Compound  Symmetry  Case  measured  Theory  Remark  Result
BiMnO$_2$F$_2$  C2/c, monoclinic  -  -  r2SCAN  -  largest spin moment on one atom 3.770 μB
K2TlCrF6  Fm-3m  -  -  PBE  -  largest spin moment on one atom 2.817 μB
Sr$_2$GaMnO$_5$F  Pmmm, orthorhombic  +4.5% shear strain between [100] and [001]  -  PBEsol  not the ground state  largest spin moment on one atom 2.329 μB; energy relative to the unstrained cell 8.285 meV/atom; shear stress 5.217 GPa
NbNi$_9$Al$_2$  P4/mmm, tetragonal  -  -  PBE  -  largest spin moment on one atom 0.050 μB
Y$_2$CrMnO$_6$  P2$_1$/c, monoclinic  -  -  r2SCAN  -  largest spin moment on one atom 3.750 μB
Ba4CrTaO8  Cmmm  -  -  PBE+U  -  largest spin moment on one atom 2.900 μB
CoCr$_2$O$_4$  F-43m, cubic  -2.25% biaxial strain in the (111) plane  -  PBE  -  largest spin moment on one atom 2.822 μB; energy relative to the unstrained cell 11.15 meV/atom; mean in-plane stress, positive in tension -7.438 GPa
GdY$_2$N$_3$  P-3m1, trigonal  -  -  MS2  -  largest spin moment on one atom 6.848 μB
Cs$_2$LiFeF$_6$  P-3m1, trigonal  -  -  r2SCAN  -  largest spin moment on one atom 4.238 μB
Mn2ZrTiO6  R3  +1.5% biaxial strain in the (0001) plane, other dimensions held  -  revPBE  -  largest spin moment on one atom 4.248 μB
CoTa2O6  P42/mnm  -0.75% uniaxial strain along [100]  -  PBEsol  -  largest spin moment on one atom 2.547 μB; energy relative to the unstrained cell 0.284 meV/atom; uniaxial stress, positive in tension -0.923 GPa
Ba$_2$TiMnO$_6$  Fm-3m, cubic  -  -  PBE  not the ground state  largest spin moment on one atom 2.472 μB
CsMnNiF$_6$  Imma, orthorhombic  -  -  PBE+U  -  largest spin moment on one atom 3.850 μB
BiMn$_2$InO$_6$  R3, rhombohedral  -  -  RPBE  -  largest spin moment on one atom 3.499 μB
Sr3ScNiO6  R-3c  -  -  PBE+U  -  largest spin moment on one atom 1.460 μB
hexagonal Gd$_2$O$_3$  -  +1% biaxial strain in the (0001) plane  -  PBEsol  -  largest spin moment on one atom 6.778 μB; energy relative to the unstrained cell 2.119 meV/atom; mean in-plane stress, positive in tension 2.639 GPa
Li2Cr3TeO8  R-3m  -  -  PBEsol  -  largest spin moment on one atom 2.671 μB
NiVSbO$_6$  Cc, monoclinic  -  -  r2SCAN+rVV10  not the ground state  largest spin moment on one atom 1.585 μB
MnBiBO$_4$  Cmce, orthorhombic  -  -  r2SCAN  -  largest spin moment on one atom 4.490 μB
Fe$_3$AsO$_7$  R3m, rhombohedral  spins ferromagnetic  -  rSCAN  -  largest spin moment on one atom 4.093 μB
alpha′-NaV$_2$O$_5$  -  started as Pmmn  -  r2SCAN0  -  largest spin moment on one atom 0.669 μB
FeCo$_3$S$_8$  R-3, rhombohedral  +2% biaxial strain in the (0001) plane, other dimensions held  -  HSEsol  -  largest spin moment on one atom 1.071 μB
VNbAs$_2$Cl$_2$  P2/m, monoclinic  +3% biaxial strain in the (010) plane, other dimensions held  -  PBEsol  -  largest spin moment on one atom 1.536 μB; energy relative to the unstrained cell 12.58 meV/atom; mean in-plane stress, positive in tension 3.091 GPa
pyrophanite (MnTiO$_3$)  -  +1% uniaxial strain along [0001]  unstrained MnTiO3 (R-3): ordered moment 4.529 μB (for Mn, 5 K, neutron powder diffraction)  PW91  -  largest spin moment on one atom 4.218 μB
Mn$_4$HgO$_8$  C2/m, monoclinic  -  -  RPBE  -  largest spin moment on one atom 2.719 μB
Sc$_3$NiGe$_3$  Pnma, orthorhombic  -  -  PBE  -  largest spin moment on one atom 0.000 μB
ordered Hf$_{0.25}$Ti$_{0.75}$Se$_2$  Cmmm, orthorhombic  -  -  vdW-DF2  -  largest spin moment on one atom 0.479 μB
EuZnSiSe$_4$  Ama2, orthorhombic  -  -  LDA  -  largest spin moment on one atom 6.626 μB
Pt$_3$Ni$_4$  Cm, monoclinic  spins alternating (010) planes  -  PBE  -  largest spin moment on one atom 0.282 μB; energy relative to the ferromagnetic start 44.23 meV per Ni atom
antiperovskite Fe$_3$RhN  -  +0.5% biaxial strain in the (001) plane  -  PBE  -  largest spin moment on one atom 2.527 μB; energy relative to the unstrained cell 0.561 meV/atom; mean in-plane stress, positive in tension 1.662 GPa
BaSrLaRuO$_6$  R3, rhombohedral  -4.5% biaxial strain in the (0001) plane  -  WC  -  largest spin moment on one atom 1.965 μB
CrGaO$_3$  R32, rhombohedral  +2.25% biaxial strain in the (0001) plane, other dimensions held  -  PBEsol  -  largest spin moment on one atom 2.679 μB; energy relative to the unstrained cell 15.12 meV/atom; mean in-plane stress, positive in tension 11.17 GPa